Simulation summary

1. CGeSiSn in P3m1, no. 156: GGA-PBEsol lattice constant a 3.705 Å, lattice constant c 6.173 Å, density 5.237 g/cm³, mean distance to the nearest neighbour 2.100 Å, shortest distance from Sn to its first shell of neighbours 2.254 Å, longest distance from Sn to its first shell of neighbours 2.254 Å
2. MgPb in P4/mmm, no. 123, +3.6% biaxial strain in the (001) plane: PBE+D3(BJ) volume 25.1 Å³/atom
3. CrF₅In in Cmcm, no. 63: r²SCAN net magnetic moment 0.00 μB/atom
4. GeSb₂Se₂Te₂, sheet, +1.5% uniaxial strain along a shortest lattice vector, other dimensions held: HSE06@PBE calculated band gap 0.76 eV
5. InP in P6₃mc, no. 186, at 10 GPa: GGA-PBEsol calculated band gap 1.33 eV; vs lab value: InP (P63mc): band gap = 1.42 eV (nanostructure, 300 K, photoluminescence)
6. ClPPbSn in R3m, no. 160: GGA-PBEsol lowest optical phonon at the zone centre (negative if imaginary) 69.63 cm⁻¹
7. Si2COS in Cc, -2.4% uniaxial strain along [010]: SevenNet-l3i5+D3(BJ) (machine-learned potential) energy relative to the unstrained cell 1.725 meV/atom, uniaxial stress, positive in tension -1.466 GPa
8. GeO₄Sn in Pmn2₁, no. 31: GLLB-SC calculated smallest direct gap 3.265 eV
9. α-O₈P₂Sr₃ in R-3m, no. 166, +2% uniaxial strain along [11-20]: r²SCAN mean electron effective mass 0.45 m_e
10. S₂Ti in P6₃/mmc, no. 194, -1% uniaxial strain along [0001]: LDA (remark: without LO-TO splitting) highest zone-center phonon frequency 403 cm-1
11. AlN₃Y₂ in I4/mmm, no. 139: GGA-PBEsol calculated smallest direct gap 0.536 eV
12. FeNbO₆Pb₂ in P4/mmm, no. 123, +2% uniaxial strain along [001]: GGA-PBE (remark: not the ground state) density of states within about 0.2 eV of the Fermi level 0.258 states/eV per atom, spin polarisation near the Fermi level -53.69 %, largest spin moment on one atom 3.505 μB, energy relative to the unstrained cell 1.880 meV/atom, uniaxial stress, positive in tension 2.393 GPa; vs lab value: unstrained PbFe0.5Nb0.5O3 (alloy, rhombohedral perovskite, R3): ordered moment = 2.55 μB (polycrystal, for Fe, 4.2 K, neutron diffraction)